crystal; symmetry; experimental value; theory; remark; computed band gap E_g [eV]
Ba15LaAcSn15O48; P1; -; B3LYP; -; 2.9
MgAl2SbAsSe4; P3m1; -; HSE06; -; 2.0
Ti2GeO6; P4_2/mnm; -; HSE06; -; 3.0
Ag16Al15SbSe24S8; P1; -; r²SCANh; -; 2.0
NaIr4GaAl2Ge; P4/nmm; -; r²SCAN+rVV10; -; 0.0
Al4SeS3; P6_3/mmc; -; an optimally tuned hybrid with spin-orbit coupling; -; 2.5
9R-SiC; R3m; SiC (α, P63mc): band gap 3.03 eV; HSE06; -; 3.2
KBi3O3SIF; P2_1/m; -; r²SCAN+rVV10; -; 1.1
Ba2AgGaO4; P4/mmm; -; HSE06; -; 2.7
Sm3Au3Sb4; I-43d; -; HSE06; 4f levels left out; 0.9
TlBO3; Pnma; -; HSE06; -; 2.3
Y5NbWO12; C2; -; G0W0 with spin-orbit coupling; -; 2.9
ScCrO4; I4_1/amd; -; HSE06; -; 1.2
La2BeO4; I4/mmm; -; HSE06; -; 3.4
Pb2PdSn3O12; Cmmm; -; HSE06; -; 2.0
Ga2GeSiSe2; R3m; -; HSE06; -; 1.3
Ge2As2Te5; P-3m1; -; HSE06; -; 0.5
La2SiC; P2_1/m; -; HSE06; -; 0.0
CaBe8C3N2; P-3m1; -; HSE06; -; 1.5
Gd8AgGa7O24; P2_1/c; -; HSE06; -; 1.8
Cu2BeGeSe4; I-4; -; HSE06; -; 1.4
CsBa2TcO6; P2_1/c; -; HSE06; -; 2.4
Ca3WO6; P21/c; band gap 3.6 eV (powder, diffuse reflectance); HSE06; -; 4.8
NaMgZnBeScSe5; P1; -; HSE06; -; 2.4
Mg2AsCl; I-42d; -; HSE06+D3; -; 2.2
ZnBe2SeS2; Cmc21; -; r²SCAN+rVV10; -; 3.5
La2ZnO4; Cmce; -; HSE06; -; 3.4
lead dioxide; I4/m; PbO2 (β, P42/mnm): optical gap 1.7 eV; HSE06; -; 1.5
LiMg2AsI2; P-3m1; -; HSE06; -; 2.9
Mg2CdS3; P-3m1; -; r²SCAN; -; 2.3
CsAl2Hf4N3; P-3; -; r²SCAN+rVV10; -; 0.0
ScGa5(BO3)6; P-3; -; DD-r²SCANH with spin-orbit coupling; -; 7.9